| compound | symmetry | case | theory | remark | result | expt. |
|---|---|---|---|---|---|---|
| SnZnCu₂Se₄ | I-42m, No. 121 | under biaxial strain of -1.5% in the (100) plane | PBE+D3 | - | ΔE vs. the undeformed cell 2.144 meV atom⁻¹; ⟨σ∥⟩ (tension positive) -1.068 GPa | - |
| WPtPd2Si4 | Pm | - | PET-OMat-S (machine-learned potential) | without LO-TO splitting | highest Γ-point phonon frequency 385 1/cm | - |
| PdPt₁₂Mn₄Nd₆ | I4/mmm, No. 139 | - | DFT (PBE) | - | cell length a 9.711 Å; unit cell dimension c 9.741 Å | - |
| MoNb₃S₅Se₃ | Cm, No. 8 | - | PBE+D3(BJ) | doubtful | density of electronic states g(E) within roughly 0.4 eV on either side of the Fermi level 0.592 states/eV per atom | - |
| GaB₃N₂P₂ | Pmm2, No. 25 | - | hybrid DFT (HSE06) | - | calculated electronic band gap 1.16 eV | - |
| NaAgClBr | R3m | +2% biaxial strain in the (0001) plane | MACE-MPA-0 (machine-learned potential) | without LO-TO splitting | highest Γ-point phonon frequency 146 1/cm | - |
| ZrO₂ | Pca2₁, No. 29 | uniaxial strain ∥ [001]: -1.6% | r2SCAN+rVV10 | doubtful | electron effective mass 1.31 m_0 | - |
| AuCuFe2Sb2 | P-4m2 | - | DFT (PBE) | - | volume per atom 17.1 Å3/atom | - |
| 4H-ZnS | P6₃mc, No. 186 | initial structure: P63mc, variant 1 | DFT (PBE) | - | Hill shear modulus 33.02 GPa; modulus of elasticity (Hill average) 85.69 GPa; C11 117.5 GPa; C12 52.93 GPa; C13 39.76 GPa | ZnS (F-43m): Young's modulus = 87.6 GPa; ZnS (phase not stated): shear modulus = 33 GPa (ceramic, 293 K, polycrystal average computed from measured single-crystal data) |
| TiSSe | - | sheet, on the lattice of SnSSe | SevenNet-0 (machine-learned potential) | - | lowest zone-centre optic mode frequency (negative when imaginary) 52.78 1/cm | - |
| Ga8Se5S3 | Pm | - | PBE+D3(BJ) | - | calculated electronic band gap 1.10 eV | - |
| Pb2HfZrO6 | P4/mmm | - | DFT (PBEsol) | - | ρ 9.227 g cm⁻³; nearest-neighbor distance averaged over all atoms 2.228 Å; cell length a 4.125 Å; unit cell dimension c 8.252 Å; ⟨d⟩ from the Zr site to its 6 NNs 2.067 Å | - |
| CdSiO₃ | R32, No. 155 | - | HSE06@PBE | - | calculated lowest direct band-gap energy E_dir 3.657 eV | CdSiO3 (P21/c): band gap = 5.1 eV (powder, 10 K, synchrotron UV-VUV luminescence excitation edge) |
| VNaP₂S₇ | C2, No. 5 | - | DFT (PBE) | - | ρ 2.046 g cm⁻³; nearest-neighbor distance averaged over all atoms 2.161 Å; cell length a 8.699 Å; lattice constant b 9.766 Å; unit cell dimension c 7.259 Å; conventional unit-cell parameter β 108.5 deg | - |
| ordered NaIn₀.₅Al₀.₅ | F-43m, No. 216 | - | DFT (r2SCAN) | - | volume per atom 22.3 Å3/atom | - |
| PtSn₃S₈ | R-3m, No. 166 | under biaxial strain of -0.8% in the (0001) plane | vdW-DF | - | calculated lowest direct band-gap energy E_dir 0.990 eV | - |